First-principles data

Crystal  Symmetry  Method  Remark  Highest optical phonon frequency at Γ [cm-1]  lab value
orthorhombic perovskite cesium calcium iodide  -  r²SCAN+rVV10  without LO-TO splitting  187  -
Mg2ZnF6  P-3m1  r2SCAN meta-GGA  without LO-TO splitting  585  -
HfAuGa  F-43m  r2SCAN meta-GGA  without LO-TO splitting  175  -
black P  Cmce  r²SCAN+rVV10  without LO-TO splitting  477  highest zone-centre phonon = 467 cm⁻¹ (orthorhombic A17 black phosphorus, Raman)
Na4VO4(OH)  Pnma  r2SCAN meta-GGA  without LO-TO splitting  3777  -
L21 LaCu2In  -  r2SCAN meta-GGA  without LO-TO splitting  152  -
Mg3FeO4  P21/m  r²SCAN+U  without LO-TO splitting  670  -
arsenic(III) oxide  P21  r²SCAN+rVV10  without LO-TO splitting  836  As2O3 (P21/c): highest zone-centre phonon = 814 cm⁻¹ (Raman)
La3AlVSe7  P63  r²SCAN+rVV10  without LO-TO splitting  389  -
SrGe3Se4  Pm  r²SCAN+rVV10  without LO-TO splitting  251  -
KBiTe2  R-3m  r²SCAN+rVV10  without LO-TO splitting  133  -
Heusler Co2MnGa  Fm-3m  r2SCAN meta-GGA  without LO-TO splitting  277  Co2MnGa (Fm-3m): highest zone-centre phonon = 260 cm⁻¹ (film, room-temperature infrared reflectance and transmittance)
Ba3Sn2MoO9  C2/m  r²SCAN+U  without LO-TO splitting  773  -
Ba4Te3S  Pmmm  r²SCAN+rVV10  without LO-TO splitting  167  -
(NH4)2SiF6  P63mc  r²SCAN+rVV10  has imaginary modes; without LO-TO splitting  3523  -
K2Se3  Cmc21  r²SCAN+rVV10  without LO-TO splitting  250  -
Ag3SbF12  P-1  r2SCAN meta-GGA  without LO-TO splitting  672  -
magnesium dititanate  Cmcm  r2SCAN meta-GGA  without LO-TO splitting  983  highest zone-centre phonon = 784 cm⁻¹ (at room temperature, by Raman spectroscopy, on a powder)
BaSrSnO4  Cmcm  r2SCAN meta-GGA  has imaginary modes; without LO-TO splitting  752  -
Ba3CuPtO6  C2/c  r2SCAN meta-GGA  without LO-TO splitting  589  -
rock salt magnesium sulphide  -  r2SCAN meta-GGA  without LO-TO splitting  236  highest zone-centre phonon = 240 cm⁻¹ (infrared spectroscopy)
spinel cadmium manganite  -  r²SCAN+U  without LO-TO splitting  663  -
Ru2ZrSi  Fm-3m  r2SCAN meta-GGA  without LO-TO splitting  261  -
La4FeOS6  Cm  r2SCAN meta-GGA  without LO-TO splitting  406  -